* topaz-OH (Al₂SiO₄(OH)₂) [#62], on the r2SCAN structure: RPA bulk elastic modulus 165 GPa
* rock-salt LiCl [Fm-3m]: HSEsol isotropic shear modulus 24.7 GPa, effective isotropic Young modulus Y 60.5 GPa, isotropic Poisson ratio ν 0.223, C11 65.0 GPa, C12 22.2 GPa, C13 22.2 GPa; vs lab value: shear modulus = 20.04 GPa (rock salt, 300 K, Hill average of measured single-crystal constants, ultrasonic pulse), Young's modulus = 47.97 GPa (NaCl structure, polycrystal, 298 K, Voigt-Reuss-Hill average of single-crystal constants, from single-crystal elastic constants), Poisson's ratio = 0.217 (rock salt, 300 K, Hill average of measured single-crystal constants, ultrasonic pulse), C11 = 49.27 GPa (single crystal, 295 K), C12 = 22.7 GPa (NaCl structure, single crystal, 4.2 K, adiabatic)
* Na3Sn2ClF6 [R-3c], on the r2SCAN structure: CAM-B3LYP calculated bandgap 7.1 eV; vs lab value: band gap = 3.88 eV (UV-vis-NIR diffuse reflectance)
* Be₂C [#225]: B3LYP atomic volume 7 Å3/atom; vs lab value: volume = 6.77 Å³/atom (diffraction)
* BaLa₂In₂S₇ [#55]: vdW-DF2 a-axis lattice constant 12.018 Å, lattice parameter b 12.892 Å, c lattice constant 4.171 Å
* MnPS3 [C2/m], on the r2SCAN+rVV10 structure: HSE06 calculated bandgap 2.9 eV; vs lab value: band gap = 3.0 eV (monoclinic)
* CrP₄ [#15]: BEEF-vdW (remark: in its own antiferromagnetic order) total magnetic moment per atom 0.0 μB/atom
* LuCo₃B₂ [#191]: HSE06+D3 atomic volume 10 Å3/atom; vs lab value: volume = 10.77 Å³/atom (diffraction)
* chalcopyrite CdSnAs₂, on the HSE06 structure: QSGW calculated bandgap 0.3 eV; vs lab value: band gap = 0.26 eV (chalcopyrite)
* benitoite-type BaTiSi₃O₉: SCAN bulk elastic modulus 117 GPa; vs lab value: bulk modulus = 117.9 GPa (benitoite, low-pressure hexagonal, single crystal, single-crystal X-ray diffraction compression)
* CoSb3 [Im-3]: OFR2 (remark: without LO-TO splitting) maximum zone-center phonon frequency (no LO-TO splitting) 273 1/cm; vs lab value: highest zone-centre phonon = 275 cm⁻¹ (infrared reflectivity)
* zircon-type EuVO₄: revPBE+D3 ΔHf -2.6 eV per atom